Computed values

Sr<sub>2</sub>CuSn<sub>3</sub> in Cm, No. 8 by BEEF-vdW -> calculated energy gap 0.00 eV
V<sub>2</sub>Ga in I4/mmm, No. 139, in the V<sub>2</sub>Al lattice by PBEsol (remark: doubtful) -> intraband plasma energy for polarisation parallel to the c axis 1.950 eV
TiCoSi in Pnma by PET-OMAD-S (machine-learned potential) -> Hill-averaged shear modulus G<sub>H</sub> 94.08 GPa, Hill-averaged Young's modulus 239.9 GPa, VRH Poisson's ratio 0.275, polycrystalline longitudinal sound velocity 7.163 km s⁻¹, polycrystalline transverse sound velocity 3.989 km s⁻¹, θ<sub>D</sub> from elastic constants 567.9 K
wurtzite InAs, -3% biaxial strain parallel to (0001) by PET-OMAD-S (machine-learned potential) -> atomic volume 27.1 Å³/atom; vs experimental value: unstrained InAs (F-43m): volume = 27.79 Å³/atom (diffraction)
RbSnH<sub>2</sub> in C2, No. 5 by PBEsol (remark: without LO-TO splitting) -> highest-frequency Γ mode without LO–TO splitting 1541 cm-1
ZrTaC<sub>2</sub> in P4mm, No. 99 by PET-OMAD-S (machine-learned potential) -> heat of formation -0.84 eV/atom
AgF in P6<sub>3</sub>/mmc, No. 194, +1.2% biaxial strain parallel to (0001) by PET-OMat-S (machine-learned potential) -> frequency of the lowest Γ-point optical mode (negative values denote imaginary frequencies) 50.15 cm-1
LaCuO in P4/nmm, No. 129 by r²SCAN -> ρ<sub>calc</sub> 6.078 g/cm³, mean nearest-neighbor separation 2.540 Å, a-axis length 3.970 Å, c-axis lattice parameter 7.574 Å, mean distance d<sub>avg</sub> of the 9 nearest atoms from the Cu site 3.186 Å
BaSrIn4O8 in Pm by LDA (remark: doubtful: it includes the strain energy of another functional's geometry) -> mixing energy relative to BaIn<sub>2</sub>O<sub>4</sub> and SrIn<sub>2</sub>O<sub>4</sub> in the P21/m structure 7.197 meV atom⁻¹
VMoPt<sub>4</sub> in Pmmm, No. 47 by PBEsol -> heat of formation -0.49 eV/atom
Mg2NBr in R3m by PBEsol -> calculated E<sub>g</sub>^dir 1.837 eV
LiKSO4 in I-4 by TM (remark: doubtful) -> hole conductivity effective mass (directional harmonic mean) 7.134 m_e
cubic CeO<sub>2</sub>, +1% biaxial strain parallel to (001) by r²SCAN (remark: without LO-TO splitting) -> highest-frequency Γ mode without LO–TO splitting 441 cm-1; vs experimental value: unstrained CeO2 (cubic fluorite, Fm-3m): highest zone-centre phonon = 464 cm⁻¹ (ceramic, 300 K, Raman scattering)
LuZnPO in R-3m, No. 166, uniaxial [1-100] strain of -2.4%, laterally clamped by HSE06 -> calculated energy gap 1.63 eV
Pd<sub>2</sub>AuCu in P4/mmm, No. 123 by HSE06 -> frequency of the lowest Γ-point optical mode (negative values denote imaginary frequencies) 111.2 cm-1
TaRh<sub>2</sub>Al in P4/mmm, No. 123 by HSE06 -> frequency of the lowest Γ-point optical mode (negative values denote imaginary frequencies) 129.9 cm-1
In<sub>4</sub>Al<sub>2</sub>NSbAs<sub>4</sub> in Pm, No. 6 by mBEEF (remark: doubtful: it includes the strain energy of another functional's geometry) -> mixing energy relative to In<sub>4</sub>Al<sub>2</sub>NSb<sub>5</sub> and In<sub>4</sub>Al<sub>2</sub>NAs<sub>5</sub> in the Pm structure 21.18 meV atom⁻¹
RbKNaRhH<sub>6</sub> in P3m1, No. 156 by PBEsol -> heat of formation -0.37 eV/atom
CrGa2O4 in P-3m1 by rVV10 -> N(E) within ~0.2 eV of E<sub>F</sub> 0.327 states/eV per atom, spin polarisation near the Fermi level 63.67 %, Hill-averaged shear modulus G<sub>H</sub> 34.91 GPa, Hill-averaged Young's modulus 92.30 GPa, elastic constant C<sub>11</sub> 206.7 GPa, elastic constant C<sub>12</sub> 135.5 GPa
Mg<sub>2</sub>Hg<sub>4</sub>Se<sub>3</sub>S<sub>3</sub> in P1, No. 1 by PBEsol (remark: doubtful: it relaxed to a cell whose proportions differ from the given one's by over 8%) -> hole conductivity effective mass (directional harmonic mean) 0.105 m_e, Hill-averaged shear modulus G<sub>H</sub> 15.19 GPa, Hill-averaged Young's modulus 41.64 GPa, highest Γ-point phonon frequency of the simulation cell 342.0 cm-1, mixing energy relative to MgHg<sub>2</sub>S<sub>3</sub> and MgHg<sub>2</sub>Se<sub>3</sub> in the Imm2 structure -4.125 meV atom⁻¹, VRH Poisson's ratio 0.371
Co<sub>2</sub>Pt in P-3m1, No. 164 by r²SCAN -> N(E) within ~0.4 eV of E<sub>F</sub> 0.859 states/eV per atom, spin polarisation near the Fermi level -65.56 %, maximum local spin moment 2.021 μB
LaRh<sub>2</sub>In<sub>2</sub>B in P4/mmm, No. 123 by r²SCAN -> ρ<sub>calc</sub> 8.554 g/cm³, mean nearest-neighbor separation 2.493 Å, a-axis length 4.254 Å, c-axis lattice parameter 6.278 Å, mean distance d<sub>avg</sub> of the 2 nearest atoms from the Rh site 2.127 Å
NaCoO<sub>2</sub> in P4/nmm, No. 129 by r2SCAN+SOC (remark: not the ground state) -> maximum local spin moment 2.969 μB, largest single-atom μ<sub>orb</sub> (magnitude) 0.073 μB
Hg<sub>2</sub>SSe in P-4m2, No. 115 by LDA -> heat of formation -0.23 eV/atom